First-principles data

tetragonal silicon disulfide (space group I4̄2d)
functional: DFT (LDA)
remark: without LO-TO splitting
highest zone-center phonon frequency: 548 cm-1
experiment: SiS2 (bulk chain structure of edge-sharing tetrahedra, Ibam): highest zone-centre phonon 630 cm⁻¹ (Raman)

Mo4 O5 (space group I4/m)
functional: PET-OMAD-S (machine-learned potential)
remark: doubtful: the cell's symmetry or starting geometry may have kept it from a lower structure; without LO-TO splitting
highest zone-center phonon frequency: 586 cm-1

NbS₂ (niobium disulfide), 2D sheet, under an in-plane biaxial strain of +1.5%
functional: MACE-MPA-0 (machine-learned potential)
remark: without LO-TO splitting
highest zone-center phonon frequency: 343 cm-1

CuAu-ordered GaAlN₂
functional: MACE-MPA-0+D3(BJ) (machine-learned potential)
remark: without LO-TO splitting
highest zone-center phonon frequency: 712 cm-1

BiCuSeO (space group P4/nmm), -3% biaxial strain in the (110) plane, other dimensions held
functional: vdW-DF
remark: without LO-TO splitting
highest zone-center phonon frequency: 447 cm-1

Al2InGaO6 (space group P-3m1)
functional: MACE-MPA-0+D3(BJ) (machine-learned potential)
remark: without LO-TO splitting
highest zone-center phonon frequency: 725 cm-1

Mg1 O4 Zn3 (space group Pmm2), -1.5% (001) biaxial strain
functional: DFT-PBE
remark: without LO-TO splitting
highest zone-center phonon frequency: 540 cm-1

CaTiO₃ (calcium titanate) (space group P4mm)
functional: DFT-PBE
remark: without LO-TO splitting
highest zone-center phonon frequency: 716 cm-1

HgF2 (space group Fm-3m)
functional: PW91
remark: without LO-TO splitting
highest zone-center phonon frequency: 231 cm-1

Ge3 Si3 Sn2 (space group Pm)
functional: DFT-PBE
remark: without LO-TO splitting
highest zone-center phonon frequency: 394 cm-1

Rb2PtC2 (space group P-3m1), on the lattice of K2PtC2
functional: DFT-PBE
remark: without LO-TO splitting
highest zone-center phonon frequency: 1809 cm-1
experiment: unstrained Rb2PtC2 (P-3m1): highest zone-centre phonon 1833 cm⁻¹ (powder, Raman)

Li2O (space group Pn-3m), at 2 GPa
functional: DFT (LDA)
remark: without LO-TO splitting
highest zone-center phonon frequency: 828 cm-1
experiment: Li2O (antifluorite, Fm-3m) at ambient pressure: highest zone-centre phonon 520 cm⁻¹ (powder, Raman spectroscopy)

Al1 O6 Pb2 Ta1 (space group Pmm2)
functional: SevenNet-l3i5 (machine-learned potential)
remark: without LO-TO splitting
highest zone-center phonon frequency: 703 cm-1

Ir5 Mo7 Pt3 W1 (space group Pm)
functional: MACE-MPA-0 (machine-learned potential)
remark: without LO-TO splitting
highest zone-center phonon frequency: 218 cm-1

KLaTi2Se6 (space group P4/mmm)
functional: PET-OMat-S (machine-learned potential)
remark: without LO-TO splitting
highest zone-center phonon frequency: 254 cm-1

Ge1 O4 Si1 (space group Cmmm), [001], [100] shear strain component = +1.12%
functional: DFT-r2SCAN
remark: without LO-TO splitting
highest zone-center phonon frequency: 906 cm-1